MGGAC run on Pt4ZrS4Se6 (P3m1) (remark: doubtful: the gap is so narrow that the bands may be crossed or inverted) finished: computed lowest direct band-gap energy E_dir = 0.820 eV
PBEsol run on FeTiSb (P6_3mc) finished: density = 7.758 g/cc, mean nearest-neighbor separation = 2.534 Å, a = 4.190 Å, lattice parameter c = 6.347 Å, mean distance d_avg of the 14 nearest atoms from the Ti site = 2.957 Å
r²SCAN run on RuPtNiAl (F-43m) finished: Fermi velocity averaged over the Fermi surface = 1.643 10⁵ m/s, c11 = 177.0 GPa, c12 = 250.9 GPa, c44 = 80.60 GPa
PBEsol run on InFe6Si (R-3m) finished: E_f = -0.08 eV/atom
MS2 run on Al3Co2 (P-3m1) finished: electronic density of states near the Fermi level (within about 0.2 eV) = 0.785 states/eV per atom
optB88-vdW run on NbBiFe2O6 (R3) (remark: doubtful) finished: computed electronic band gap = 0.00 eV
PBEsol+SOC run on TaNb2P3 (Immm), at 3 GPa finished: electronic density of states near the Fermi level (within about 0.2 eV) = 0.644 states/eV per atom
AM05 run on Ga4Pd3AuSr2 (P-4m2) finished: electronic density of states near the Fermi level (within about 0.2 eV) = 0.526 states/eV per atom
LDA run on hcp argon (P6_3/mmc), 4 GPa finished: effective mass of electrons = 0.44 m_e [experiment: Ar (solid, Fm-3m) at ambient pressure: electron mass = 0.45 m_e (from Wannier series of methyl iodide impurity, impurity absorption spectra)]
r2SCAN+D3(BJ) run on ZrHfI4Cl2 (C2), +2% equibiaxial strain in (001), other strain components zero finished: elastic strain energy = 1.124 meV/atom, average in-plane stress (σ_xx + σ_yy)/2 (tensile > 0) = 0.341 GPa
r²SCAN run on CuRuF6 (P-31c), at the lattice parameters of RuAgF6 finished: mean nearest-neighbor separation = 1.940 Å, mean distance d_avg of the 6 nearest atoms from the Cu site = 2.140 Å
mBEEF run on Ag4Mg6Ba (P-6m2), +4.5% shear deformation between [11-20] and [0001] finished: computed electronic band gap = 0.00 eV
LAK run on InAlB2Sb4 (I-42m) finished: E_f = 0.27 eV/atom
SevenNet-l3i5+D3(BJ) (machine-learned potential) run on In2SeS (P-6m2) finished: average volume per atom = 28.1 Å^3/atom
LAK run on NaSbTe2 (Amm2), P1 atomic arrangement with 50% mixed pairs (remark: doubtful: it includes the strain energy of another functional's geometry) finished: E_f = -0.43 eV/atom
PBEsol run on NiPdPtSi3 (Pm) finished: average volume per atom = 13.3 Å^3/atom
optB88-vdW run on titanium (Pm-3n) finished: electronic density of states near the Fermi level (within about 0.2 eV) = 2.481 states/eV per atom, spin polarization near the Fermi level = -9.42 %, largest local magnetic moment (spin contribution) = 0.211 μB
DD-r2SCANH run on KFr3Br4 (Cmmm), +1.5% [010] uniaxial strain finished: computed lowest direct band-gap energy E_dir = 6.723 eV
PBEsol run on BiZnMgSbN4 (Pc), (001) in-plane biaxial strain of +2% finished: median optical transition energy = 4.107 eV, elastic strain energy = 2.863 meV/atom, average in-plane stress (σ_xx + σ_yy)/2 (tensile > 0) = 1.767 GPa
PBEsol run on CaTlSbBr6 (P312) (remark: doubtful) finished: effective mass of electrons = 1.08 m_e
SevenNet-l3i5 (machine-learned potential) run on TaNiGa (Cmcm) finished: average volume per atom = 14.4 Å^3/atom
CHGNet 0.3.0+D3(BJ) (machine-learned potential) run on Zn4HgS2Te3 (Cm), (001) in-plane biaxial strain of -1.5% finished: average volume per atom = 25.6 Å^3/atom
HSE06 run on scheelite-type scandium vanadate, (001) in-plane biaxial strain of -1% finished: computed lowest direct band-gap energy E_dir = 4.114 eV, elastic strain energy = 2.493 meV/atom, average in-plane stress (σ_xx + σ_yy)/2 (tensile > 0) = -3.648 GPa [experiment: unstrained ScVO4 (I41/amd): optical gap = 3.49 eV (77 K, lowest band of the luminescence excitation spectrum)]
SOGGA run on NbV2Si6 (C222), on the lattice of NbV2Ge6 finished: computed electronic band gap = 0.00 eV